- zirconium disulfide, two-dimensional (2D) nanosheet, εxx = +4%, other strain components zero, x ∥ shortest lattice vector: DFT-HSE06 theoretical smallest direct gap 2.417 eV
- GaB3N2As2 [Pmm2], under an applied pressure of 4 GPa: rev-vdW-DF2 longest distance from Ga to its first shell of neighbours 1.807 Å, change in volume -7.905 %
- Ca2Mn2N [P4/mmm], +1% biaxial strain in (001), no Poisson relaxation: DFT-PBE (remark: doubtful: differences from other cells or methods may come from unequal k-meshes, smearings or other settings) largest spin moment on one atom 3.258 μB
- PdNi3Si4 [Pm]: DFT-PBE density 6.324 g/cm³, mean distance to the nearest neighbour 2.322 Å, lattice constant a 5.308 Å, lattice constant b 3.375 Å, lattice constant c 5.788 Å, β of the conventional cell 90.29 °
- TiTaMo2 [P4/mmm]: DFT-PBEsol lowest optical phonon at the zone centre (negative if imaginary) 121.3 cm⁻¹
- β-silicon nitride, +1.5% biaxial strain in (0001), no Poisson relaxation: DFT-PBE (remark: without LO-TO splitting) highest zone-center phonon 992 cm⁻¹; vs experiment: unstrained Si3N4 (beta, P63/m): highest zone-centre phonon = 1045 cm⁻¹ (ceramic, 300 K, micro-Raman)
- vanadium ditelluride, two-dimensional (2D) nanosheet: vdW-DF mean in-plane Young's modulus of the sheet 7.21 N/m, largest spin moment on one atom 1.572 μB
- CuIn2Al3O8 [Cm]: MACE-MPA-0 (machine-learned potential) volume 11 Å³ per atom
- HgBa2CuO4 [P4/mmm], +3% biaxial strain in the (001) plane: DFT (LDA) (remark: without LO-TO splitting) highest zone-center phonon 625 cm⁻¹
- Y4Fe13B4 [Cmmm]: DFT-PBE magnetic moment 1.2 μB per atom
- simple cubic antimony: DFT-PBEsol volume 29 Å³ per atom; vs experiment: volume = 31.55 Å³/atom (diffraction)
- Al6P5As [P-4m2], at 4 GPa: DFT-PBEsol change in volume -4.242 %